LDA predicts that cubic V2CoMg [F-43m] has a volume per atom of 12.9 Å^3/atom. rev-vdW-DF2 predicts that monoclinic ZrSn2S3Se3 [Cm] has a volume per atom of 24.6 Å^3/atom. BEEF-vdW predicts that orthorhombic Zr3NiGe2Si2 [Pmm2] (at 20 GPa) has a volume per atom of 15.3 Å^3/atom. r²SCAN predicts that hexagonal SiO2 (silica) [P6_322] (-2.4% uniaxial strain along [11-20]) has a volume per atom of 15.3 Å^3/atom. When unstrained SiO2 (P3121) is measured, the volume is 12.56 Å³/atom (diffraction).